{"formula": "orthorhombic ordered Ga₀.₇₅Al₀.₂₅As", "sg": "Pmm2, No. 25", "xc": "DFT-PBEsol", "lowest optical phonon at the zone centre (negative if imaginary) [cm⁻¹]": 69.38, "mean lattice thermal conductivity at 300 K [W/(m K)]": 28.92, "mean lattice thermal conductivity at 300 K with a single isotope of each element [W/(m K)]": 29.31}
{"formula": "orthorhombic MnCo intermetallic", "sg": "Pmma, No. 51", "case": "at 8 GPa", "xc": "DFT-r2SCAN", "volume [Å³ per atom]": 9.8}
{"formula": "rhombohedral Ba₂CuSi (barium copper silicide)", "sg": "R3m, No. 160", "case": "using the Ba₂PtSi cell parameters", "xc": "DFT-r2SCAN", "resistivity from phonons at 300 K (in the basal plane) [μΩ cm]": 48.45, "resistivity from phonons at 300 K (along c) [μΩ cm]": 104.2, "electron-phonon coupling constant λ": 0.409, "electrons' mean free path at 300 K [nm]": 6.946}
{"formula": "orthorhombic In₂GaBP₃Sb", "sg": "Amm2, No. 38", "xc": "DFT-HSE06", "calculated band gap [eV]": 0.96}
{"formula": "tetragonal YZrInGa intermetallic", "sg": "P4mm, No. 99", "case": "using the ScZrInGa cell parameters", "xc": "DFT-HSE06", "density of states within about 0.2 eV of the Fermi level [states/eV per atom]": 0.622}
{"formula": "MgCd3S2Se2", "sg": "R3m", "xc": "DFT-HSE06", "calculated smallest direct gap [eV]": 1.830}
{"formula": "rhombohedral Mg₂CdZnO₄ (magnesium cadmium zinc oxide)", "sg": "R3m, No. 160", "case": "ε_[0001] = +3%, uniaxial", "xc": "DD-r2SCANH", "calculated band gap [eV]": 3.68}
{"formula": "tetragonal Y₂Ag₃ intermetallic", "sg": "I4/mmm, No. 139", "xc": "AM05", "density of states within about 0.4 eV of the Fermi level [states/eV per atom]": 0.663}
{"formula": "rhombohedral In₄NPAs₂", "sg": "R3m, No. 160", "case": "ε = +2% along [1-100], all other strain components zero", "xc": "DFT-HSE06", "density of states within about 0.2 eV of the Fermi level [states/eV per atom]": 0.051, "energy relative to the unstrained cell [meV/atom]": 2.987, "uniaxial stress, positive in tension [GPa]": 1.926}
{"formula": "Mg7In", "sg": "Fm-3m", "xc": "rSCAN", "energy of formation [eV per atom]": -0.04}
{"formula": "ilmenite-type ZnTiO3", "sg": "R-3", "case": "+0.75% uniaxial strain along [0001]", "xc": "DFT-PBEsol", "volume [Å³ per atom]": 10.3}
{"formula": "orthorhombic FrRbKNaOBr₂", "sg": "Imm2, No. 44", "xc": "DFT (LDA)", "remark": "doubtful", "static permittivity": 10.0}
{"formula": "tetragonal Hf₂AgIn intermetallic", "sg": "P4/mmm, No. 123", "xc": "DFT-HSE06", "lowest optical phonon at the zone centre (negative if imaginary) [cm⁻¹]": 77.96}
{"formula": "monteponite (cadmium monoxide)", "xc": "RPA@r2SCAN", "energy of formation [eV per atom]": -1.24, "experiment": "formation enthalpy = -61.7 kcal/mol (monteponite, 298 K)"}
{"formula": "rhombohedral PbGe₂Si₅", "sg": "R3m, No. 160", "xc": "DFT-HSE06", "density of states within about 0.2 eV of the Fermi level [states/eV per atom]": 0.047}
{"formula": "rhombohedral Ta₂CoAl₃ intermetallic", "sg": "R-3m, No. 166", "case": "ε = +1% along [11-20], all other strain components zero", "xc": "EAM (force field)", "remark": "doubtful: it relaxed to a cell whose proportions differ from the given one's by over 8%", "lowest optical phonon at the zone centre (negative if imaginary) [cm⁻¹]": -46.59}
{"formula": "Cs2PuCl6", "sg": "P-3m1", "case": "+2.4% biaxial strain in the (11-20) plane, other dimensions held", "xc": "DFT-r2SCAN", "remark": "doubtful; without LO-TO splitting", "top optical phonon [cm⁻¹]": 310}
{"formula": "TlPdF3", "sg": "Pm-3m", "xc": "DFT-HSE06", "density of states within about 0.4 eV of the Fermi level [states/eV per atom]": 0.232}
{"formula": "Cd2AsI", "sg": "I-42d", "xc": "DFT (LDA)", "remark": "doubtful", "hole mass (harmonic mean over directions) [m_e]": 0.153}
{"formula": "trigonal AcHgO₆I", "sg": "P312, No. 149", "case": "(0001) biaxial strain, ε∥ = +3%, ε⊥ = 0", "xc": "MACE-MPA-0 (machine-learned potential)", "energy relative to the unstrained cell [meV/atom]": 22.18, "mean in-plane stress, positive in tension [GPa]": 6.833}
{"formula": "Al3GaN2P2", "sg": "Cmm2", "xc": "DFT-HSE06", "volume [Å³ per atom]": 14.9}
{"formula": "orthorhombic CsHO", "sg": "Cmc2₁, No. 36", "case": "-1.5% isotropic strain within the (001) plane", "xc": "GW (G0W0@PBE)", "calculated smallest direct gap [eV]": 6.015}
{"formula": "cubic HfPtSi (hafnium platinum silicide)", "sg": "F-43m, No. 216", "case": "at 10 GPa", "xc": "DFT-HSE06", "calculated band gap [eV]": 1.96}
{"formula": "orthorhombic MnCu₅ intermetallic", "sg": "Cmmm, No. 65", "xc": "MACE-MPA-0 (machine-learned potential)", "shear modulus (Hill average) [GPa]": 45.80, "Young's modulus (Hill average) [GPa]": 122.5, "Poisson's ratio (Hill average)": 0.338, "longitudinal speed of sound in a polycrystal [km/s]": 4.750, "transverse speed of sound in a polycrystal [km/s]": 2.352, "elastic Debye temperature [K]": 339.1}
{"formula": "K2AuBi", "sg": "Cmcm", "xc": "DFT-r2SCAN", "mean electronic relative permittivity": 7.954, "long-wavelength refractive index (mean over directions)": 2.820}
{"formula": "hexagonal V₄B₂SnGe", "sg": "P-6m2, No. 187", "xc": "SCAN", "volume [Å³ per atom]": 13.0}
{"formula": "triclinic Ag₂Hg₂P₂Se₃S₅", "sg": "P1, No. 1", "xc": "PET-OMAD-S+D3(BJ) (machine-learned potential)", "energy of formation [eV per atom]": -0.23}
{"formula": "tetragonal potassium tellurate(VI)", "sg": "I-42m, No. 121", "xc": "r2SCAN+D3(BJ)-ATM", "static permittivity": 4.0}
{"formula": "orthorhombic boron monosulfide", "sg": "Fmm2, No. 42", "xc": "rev-vdW-DF2", "remark": "without LO-TO splitting", "top optical phonon [cm⁻¹]": 998, "experiment": "BS (rhombohedral layered r-BS, R-3m): highest zone-centre phonon = 1041 cm⁻¹ (powder, Raman scattering)"}
{"formula": "α-Sr2VO4", "sg": "I4/mmm", "case": "+1% biaxial strain in the (001) plane", "xc": "DFT-r2SCAN", "lowest optical phonon at the zone centre (negative if imaginary) [cm⁻¹]": 122.8}
{"formula": "orthorhombic Fe₄GaAlSn₂ intermetallic", "sg": "Pmmm, No. 47", "xc": "DFT-PBEsol", "remark": "without LO-TO splitting", "top optical phonon [cm⁻¹]": 314}
{"formula": "Ga3GeCN3", "sg": "Pm", "case": "at 1.5 GPa", "xc": "HSE12", "calculated band gap [eV]": 3.70}